In experiments on CsCoCl3 (P63/mmc), the refractive index is 1.696 (at 589 nm, in the basal plane, grain immersion in white light) and the refractive index is 1.772 (at 589 nm, along c, grain immersion in white light). When cesium trichlorocobaltate(II) (P6₃/mmc) is calculated with r²SCAN+U+rVV10 shifted to the HSE06 gap, the refractive index at 589 nm (across c) is 1.77 and the refractive index at 589 nm (along c) is 1.80.
When Cs2CeI4Cl2 (C2/m) is calculated with r²SCAN+rVV10 shifted to the HSE06 gap, the refractive index at 589 nm (at 46° from a) is 2.03, the refractive index at 589 nm (at 38° from c) is 2.43 and the refractive index at 589 nm (along b) is 2.59.
We ran r²SCAN+rVV10 shifted to the HSE06 gap on Nb4OTe9I4 (C2/c) and found that its refractive index at 589 nm (nearly perpendicular to the ab plane) is 3.57, its refractive index at 589 nm (at 3° from a) is 3.93 and its refractive index at 589 nm (along b) is 4.52.
When Rb₃PtH₅ (P4/mbm) is calculated with r²SCAN shifted to the HSE06 gap, the refractive index at 589 nm (across c) is 1.82 and the refractive index at 589 nm (along c) is 1.83.
When Cu3In3SiSe8 (P-4) is calculated with r²SCAN+rVV10 shifted to the HSE06 gap, the refractive index at 589 nm (across c) is 3.16 and the refractive index at 589 nm (along c) is 3.12.
We ran r²SCAN+rVV10 shifted to the HSE06 gap on K₂InPuCl₈ (P2/m) and found that its refractive index at 589 nm (at 34° from a) is 1.61, its refractive index at 589 nm (along b) is 1.67 and its refractive index at 589 nm (at 36° from c) is 1.68.
We ran r²SCAN shifted to the HSE06 gap on NaSnF₅ (C2/c) and found that its refractive index at 589 nm (along c) is 1.37, its refractive index at 589 nm (perpendicular to the bc plane) is 1.39 and its refractive index at 589 nm (along b) is 1.39.
We ran r²SCAN+rVV10 shifted to the HSE06 gap on lead chloroplatinate (R-3m) and found that its refractive index at 589 nm (across c) is 2.28 and its refractive index at 589 nm (along c) is 2.52.
When BaHo₂Te₄ (Pnma) is calculated with r²SCAN+rVV10 shifted to the HSE06 gap, the refractive index at 589 nm (along a) is 3.09, the refractive index at 589 nm (along b) is 3.26 and the refractive index at 589 nm (along c) is 3.18.
When Cs₂MoBr₅Cl (Fmm2) is calculated with r²SCAN+U+rVV10 shifted to the HSE06 gap, the refractive index at 589 nm (along a) is 2.25, the refractive index at 589 nm (along b) is 2.03 and the refractive index at 589 nm (along c) is 2.12.
We ran r²SCAN+U shifted to the HSE06 gap on Ba₄Fe₂PtO₁₀ (Cmce) and found that its refractive index at 589 nm (along a) is 1.79, its refractive index at 589 nm (along b) is 2.72 and its refractive index at 589 nm (along c) is 1.87.
When BaGaSb₃ (Cc) is calculated with r²SCAN+rVV10 shifted to the HSE06 gap, the refractive index at 589 nm (along b) is 4.15, the refractive index at 589 nm (at 13° from a) is 3.80 and the refractive index at 589 nm (at 10° from c) is 4.83.
When RbBi(SeO₄)₂ (R-3) is calculated with r²SCAN shifted to the HSE06 gap + spin-orbit coupling, the refractive index at 589 nm (across c) is 1.87 and the refractive index at 589 nm (along c) is 1.90.
We ran r²SCAN shifted to the HSE06 gap on NdSiBO5 (P31) and found that its refractive index at 589 nm (across c) is 1.76 and its refractive index at 589 nm (along c) is 1.79.
We ran r²SCAN shifted to the HSE06 gap on Hf₂ON₂ (P1) and found that its refractive index at 589 nm (at 38° from c) is 2.57, its refractive index at 589 nm (at 20° from b) is 2.58 and its refractive index at 589 nm (at 52° from c) is 2.60.
When Ti₂V₄O₉ (P-3c1) is calculated with r²SCAN+U shifted to the HSE06 gap, the refractive index at 589 nm (across c) is 3.38 and the refractive index at 589 nm (along c) is 1.59.
When LaGaF (R-3m) is calculated with r²SCAN shifted to the HSE06 gap, the refractive index at 589 nm (across c) is 4.50 and the refractive index at 589 nm (along c) is 2.29.
We ran r²SCAN shifted to the HSE06 gap on Lu₂Te₄O₁₁ (C2/c) and found that its refractive index at 589 nm (at 46° from c) is 2.03, its refractive index at 589 nm (along b) is 2.18 and its refractive index at 589 nm (at 30° from a) is 2.29.
When GeSCl (Cm) is calculated with r²SCAN+rVV10 shifted to the HSE06 gap, the refractive index at 589 nm (perpendicular to the ab plane) is 2.15, the refractive index at 589 nm (along a) is 2.36 and the refractive index at 589 nm (along b) is 2.38.
We ran r²SCAN shifted to the HSE06 gap on Ho(SeO₃)F (P2₁/c) and found that its refractive index at 589 nm (at 22° from c) is 1.79, its refractive index at 589 nm (along b) is 1.88 and its refractive index at 589 nm (at 13° from a) is 1.96.
When RbNpO2(CO3) (Pmn21) is calculated with r²SCAN shifted to the HSE06 gap, the refractive index at 589 nm (along a) is 1.61, the refractive index at 589 nm (along b) is 1.58 and the refractive index at 589 nm (along c) is 1.71.
We ran r²SCAN shifted to the HSE06 gap on BaBeUN₃ (P2₁/m) and found that its refractive index at 589 nm (at 31° from c) is 2.40, its refractive index at 589 nm (at 51° from a) is 2.62 and its refractive index at 589 nm (at 20° from b) is 2.64.
When Tl2TeI4Cl2 (C2/m) is calculated with r²SCAN+rVV10 shifted to the HSE06 gap, the refractive index at 589 nm (nearly perpendicular to the bc plane) is 2.57, the refractive index at 589 nm (at 6° from c) is 3.37 and the refractive index at 589 nm (along b) is 3.44.
When TlCdClF₂ (P4mm) is calculated with r²SCAN+rVV10 shifted to the HSE06 gap, the refractive index at 589 nm (across c) is 1.90 and the refractive index at 589 nm (along c) is 1.88.
We ran r²SCAN shifted to the HSE06 gap on BaCuGaF6 (C2) and found that its refractive index at 589 nm (at 25° from a) is 1.50, its refractive index at 589 nm (at 22° from c) is 1.53 and its refractive index at 589 nm (along b) is 1.53.
We ran r²SCAN+rVV10 shifted to the HSE06 gap on CdGe₃Br₈ (R-3m) and found that its refractive index at 589 nm (across c) is 2.48 and its refractive index at 589 nm (along c) is 2.39.
Measurements on SrAl12O19 (P63/mmc) find a refractive index of 1.702 (at 589 nm, in the basal plane) and a refractive index of 1.694 (at 589 nm, along c). We ran r²SCAN shifted to the HSE06 gap on SrAl12O19 (P63/mmc) and found that its refractive index at 589 nm (across c) is 1.73 and its refractive index at 589 nm (along c) is 1.72.
When RbLaTe₄ (P4/nbm) is calculated with r²SCAN+rVV10 shifted to the HSE06 gap, the refractive index at 589 nm (across c) is 4.53 and the refractive index at 589 nm (along c) is 2.75.
We ran r²SCAN shifted to the HSE06 gap on SrPrCuSe₂S (Cmcm) and found that its refractive index at 589 nm (along a) is 2.82, its refractive index at 589 nm (along b) is 2.74 and its refractive index at 589 nm (along c) is 2.78.
We ran r²SCAN shifted to the HSE06 gap on Na₂UO₂(P₂O₇) (Pna2₁) and found that its refractive index at 589 nm (along a) is 1.70, its refractive index at 589 nm (along b) is 1.73 and its refractive index at 589 nm (along c) is 1.69.
When K₂Re₃S₆ (C2/c) is calculated with r²SCAN shifted to the HSE06 gap, the refractive index at 589 nm (at 6° from a) is 3.00, the refractive index at 589 nm (along b) is 3.08 and the refractive index at 589 nm (nearly perpendicular to the ab plane) is 3.16.
When Ca₂CeH₈ (Immm) is calculated with r²SCAN shifted to the HSE06 gap, the refractive index at 589 nm (along a) is 3.08, the refractive index at 589 nm (along b) is 2.86 and the refractive index at 589 nm (along c) is 2.61.